Simulation summary

Formula & Symmetry & System & Functional & Remark & Result & measured \\
\hline
PbCd3Se2Te2 & No. 8 & - & DD-PBE0 & - & calculated widest gap near the Fermi level 1.515 eV; calculated gap between filled and empty levels 1.515 eV & - \\
wurtzite MgTe & - & arsenic incorporated on the magnesium sublattice (AsMg), substituted fraction x = 1/18 & optB88-vdW & doubtful & calculated widest gap near the Fermi level 0.620 eV & undoped MgTe (β, wurtzite, P63mc): band gap 3.49 eV (direct) \\
HfGeSi2O8 & Immm & - & GW (G₀W₀@r2SCAN) & - & calculated widest gap near the Fermi level 5.000 eV; calculated gap between filled and empty levels 5.000 eV & - \\
Na3Ca3AlSb4 & No. 186 & lutetium incorporated on the calcium sublattice (LuCa), substituted fraction x = 1/12 & DD-r2SCANH & - & calculated widest gap near the Fermi level 0.550 eV; largest spin moment on one atom 0.100 μB & - \\
triclinic BiTaO4 & - & - & DD-PBE0 & - & calculated widest gap near the Fermi level 4.450 eV; calculated gap between filled and empty levels 4.450 eV & band gap 3.06 eV (powder, UV-vis diffuse reflectance) \\
kesterite Cu2ZnGeS4 & No. 82 & bismuth incorporated on the germanium sublattice (BiGe), substituted fraction x = 1/4 & DFT-HSE06 & - & calculated widest gap near the Fermi level 1.140 eV; calculated gap between filled and empty levels 0.000 eV & undoped Cu2ZnGeS4 (I-4): band gap 2.25 eV (single crystal, spectroscopic ellipsometry at room temperature) \\
GeI2 & No. 166 & neutral vacancy on the germanium sublattice (VGe) (site 1 of 2), 36-atom supercell & DFT-HSE06 & - & calculated widest gap near the Fermi level 2.485 eV; calculated gap between filled and empty levels 0.000 eV & undoped GeI2 (P-3m1): band gap 2.59 eV (optical measurement) \\
K2PbZrSe4 & No. 10 & neutral selenium interstitial (Se_i), 32-atom supercell & DFT-HSE06 & - & calculated widest gap near the Fermi level 1.342 eV; calculated gap between filled and empty levels 1.342 eV & - \\
Ga3AlP4 & No. 24 & nitrogen incorporated on the phosphorus sublattice (NP) (next to 1 Al and 3 Ga), substituted fraction x = 1/16 & DFT-HSE06 & - & calculated widest gap near the Fermi level 1.679 eV; calculated gap between filled and empty levels 1.679 eV & - \\
triclinic CuWO4 & - & indium incorporated on the copper sublattice (InCu), substituted fraction x = 1/4 & DFT-HSE06 & not the ground state; doubtful & calculated widest gap near the Fermi level 0.859 eV & undoped CuWO4 (triclinic, wolframite-related, P-1): band gap 2.3 eV (300 K, optical absorption) \\
NbCl2I2 & No. 71 & neutral antisite iodine on the chlorine sublattice (ICl), 40-atom supercell & GW (G₀W₀@r2SCAN) & - & calculated widest gap near the Fermi level 1.914 eV; calculated gap between filled and empty levels 1.914 eV & - \\
double perovskite Ca2CoWO6 & - & - & DFT-HSE06 & - & calculated widest gap near the Fermi level 3.076 eV; calculated gap between filled and empty levels 3.076 eV; largest spin moment on one atom 2.696 μB & - \\
ZnIr2Se4 & No. 141 & sulfur incorporated on the selenium sublattice (SSe), substituted fraction x = 1/16 & DFT-HSE06 & - & calculated widest gap near the Fermi level 1.646 eV; calculated gap between filled and empty levels 1.646 eV & - \\
ScIn3S6 & No. 146 & - & DFT (LDA) & - & calculated widest gap near the Fermi level 1.212 eV; calculated gap between filled and empty levels 1.212 eV & - \\
Se & No. 19 & neutral selenium interstitial (Se_i), 32-atom supercell & MN12-SX & - & calculated widest gap near the Fermi level 2.056 eV; calculated gap between filled and empty levels 2.056 eV & undoped Se (P3121): band gap 1.8 eV (298 K) \\
SrWO4 & No. 15 & - & CAM-B3LYP & - & calculated widest gap near the Fermi level 9.263 eV; calculated gap between filled and empty levels 9.263 eV & - \\
TiS3 & No. 11 & copper incorporated on the titanium sublattice (CuTi), substituted fraction x = 1/8 & DFT-PBEsol & doubtful & calculated widest gap near the Fermi level 0.203 eV & undoped TiS3 (P21/m): band gap 1.0 eV \\
WCl4 & No. 12 & - & PBE0-1/3 & doubtful & calculated widest gap near the Fermi level 2.431 eV & - \\
In3Ga2AlN6 & No. 3 & neutral vacancy on the nitrogen sublattice (VN) (next to 2 Ga and 2 In), 24-atom supercell & DFT-PBEsol & doubtful: it relaxed to a cell whose proportions differ from the given one's by over 8% & calculated widest gap near the Fermi level 1.361 eV; calculated gap between filled and empty levels 0.000 eV & - \\
MgGeP2 & I-42d & F substituting for P, 1 in 20 & DD-RSH-CAM+SOC & - & calculated widest gap near the Fermi level 1.561 eV; calculated gap between filled and empty levels 1.561 eV & undoped MgGeP2 (sphalerite, F-43m): band gap 2.0 eV \\
Ge6SSe4Te & P3m1 & - & DFT-HSE06 & - & calculated widest gap near the Fermi level 0.468 eV; calculated gap between filled and empty levels 0.468 eV & - \\
CsLiCl2 & No. 129 & bromine incorporated on the chlorine sublattice (BrCl) (6-fold site), substituted fraction x = 1/16 & DFT-PBEsol & - & calculated widest gap near the Fermi level 5.158 eV; calculated gap between filled and empty levels 5.158 eV & - \\
Ga5Al3As7Sb & No. 6 & - & Hartree-Fock & - & calculated widest gap near the Fermi level 6.598 eV; calculated gap between filled and empty levels 6.598 eV & - \\
MgZn6Se5Te2 & No. 160 & neutral vacancy on the selenium sublattice (VSe) (site 4 of 5), 42-atom supercell & B1WC & - & calculated widest gap near the Fermi level 1.382 eV; calculated gap between filled and empty levels 1.382 eV & - \\
Sn2GeSeTe2 & No. 156 & - & DFT-HSE06 & - & calculated widest gap near the Fermi level 0.571 eV; calculated gap between filled and empty levels 0.571 eV & - \\
ZnO2 & No. 205 & titanium incorporated on the zinc sublattice (TiZn), substituted fraction x = 1/8 & DFT-HSE06 & - & calculated widest gap near the Fermi level 2.792 eV; calculated gap between filled and empty levels 2.792 eV & ZnO2 (Pa-3): band gap 4.6 eV (nanostructure, optical absorption) \\
CaY2O4 & No. 227 & vanadium incorporated on the yttrium sublattice, substituted fraction x = 1/16 & DFT-r2SCAN & doubtful: the run may have ended in a false, metastable or unconverged electronic or spin state & calculated widest gap near the Fermi level 2.505 eV; calculated gap between filled and empty levels 0.000 eV & - \\
ilmenite CdSnO3 & R-3 & Ge substituting for O, 1 in 24 & DFT-HSE06 & - & calculated widest gap near the Fermi level 1.965 eV; calculated gap between filled and empty levels 0.557 eV & undoped CdSnO3 (ilmenite, R-3): band gap 3.07 eV \\
La6IrO12 & No. 148 & neutral vacancy on the oxygen sublattice (VO) (next to 4 La), 38-atom supercell & HISS & doubtful & calculated widest gap near the Fermi level 2.662 eV & - \\
In2GaN3 & No. 9 & neutral vacancy on the nitrogen sublattice (VN) (site 2 of 3), 36-atom supercell & vdW-DF2 & - & calculated widest gap near the Fermi level 1.252 eV; calculated gap between filled and empty levels 0.000 eV & - \\
KTlS3 & No. 9 & nitrogen incorporated on the sulfur sublattice (NS) (next to 2 S), substituted fraction x = 1/18 & DFT-HSE06 & - & calculated widest gap near the Fermi level 1.600 eV; calculated gap between filled and empty levels 1.600 eV; net spin moment of the cell 1 μB; largest spin moment on one atom 0.424 μB & - \\
Pb6SnTe7 & R-3 & - & EV93 & - & calculated widest gap near the Fermi level 0.940 eV; calculated gap between filled and empty levels 0.940 eV & - \\